Crystal	Space group	System	Theory	Calculated widest gap in the density of states around EF [eV]	Calculated electronic gap between occupied and empty levels [eV]	experiment
RuAl2	Fddd	neutral Li(i), 24-atom cell	WC	0.270	0.000	undoped RuAl2 (Fddd): band gap = 0.3 eV (polycrystal, 95% dense, Arrhenius fit of resistivity above 500 K)
ordered InP0.5As0.5	P-4m2	-	SCAN	0.436	0.436	-
In2AlP3	P3m1	-	HSE06 hybrid DFT	2.056	2.056	-
Cd2HgSSe2	Imm2	-	optB88-vdW	0.215	0.215	-
molybdenite (molybdenum disulphide)	P63/mmc	Br(S), under +0.75% of biaxial strain in the (0001) plane, 1 in 16	optB88-vdW	0.439	0.000	-
AlB2N3	Imm2	O(N) (4-fold site), 1 in 15	DFT (PBE)	2.962	0.000	-
Ti4PdPt3Ge4	P-43m	neutral Vac(Pt), 24-atom cell	HSE06 hybrid DFT	0.781	0.781	-
BaAl2B2O7	R32	neutral Vac(O) (2-fold site), 48-atom cell	vdW-DF-cx	3.548	3.548	undoped BaAl2B2O7 (R32): optical gap = 6.19 eV